monoclinic Ni₂Sr₄O₇ (C2/m, No. 12)
functional: r2SCAN+U
calculated energy band gap: 0.00 eV

Au2ScRuO6 (Imma)
functional: r²SCAN
calculated energy band gap: 0.00 eV

GeWO4 (Pnna)
functional: HSE
calculated energy band gap: 2.21 eV

triclinic CuNaF₃ (P1̄, No. 2)
functional: r²SCAN
calculated energy band gap: 1.36 eV

monoclinic LiNa₅B₆O₁₂ (C2, No. 5)
functional: r²SCAN
calculated energy band gap: 4.91 eV

monoclinic Ru₂Pb₃O₈ (C2, No. 5)
functional: HSE
calculated energy band gap: 0.64 eV

NbTeF2 (P2/m)
functional: r2SCAN+rVV10
calculated energy band gap: 0.00 eV

orthorhombic Ru₂TiO₆ (Pnnm, No. 58)
functional: r2SCAN+U
calculated energy band gap: 0.16 eV

hexagonal Ca₅GeP₂ (P6₃/mmc, No. 194)
functional: r²SCAN
calculated energy band gap: 0.33 eV

trigonal Zn₆MoNb₂ (P3̄m1, No. 164)
functional: r²SCAN
calculated energy band gap: 0.00 eV

orthorhombic InScBa₃Sb₄ (Pmn2₁, No. 31)
functional: r²SCAN
calculated energy band gap: 0.75 eV

orthorhombic Al₃FeZnCu₂Te₈ (Cmm2, No. 35)
functional: HSE
calculated energy band gap: 1.07 eV

monoclinic MgB₁₂H₉ (C2/m, No. 12)
functional: HSE
calculated energy band gap: 5.41 eV

rhombohedral ordered GaTe₀.₅Se₀.₅ (R3m, No. 160)
functional: G0W0 with spin-orbit coupling
calculated energy band gap: 1.38 eV
measured: GaTe0.5Se0.5 (alloy, monoclinic, C2/m): band gap = 1.8 eV (nanostructure, photoluminescence)

tetragonal Mn₂Ba₄As₂Te₃ (I4/mmm, No. 139)
functional: r2SCAN+rVV10
calculated energy band gap: 0.89 eV

orthorhombic Fe₂Mo₂SiAs (Pmc2₁, No. 26)
functional: r²SCAN
calculated energy band gap: 0.00 eV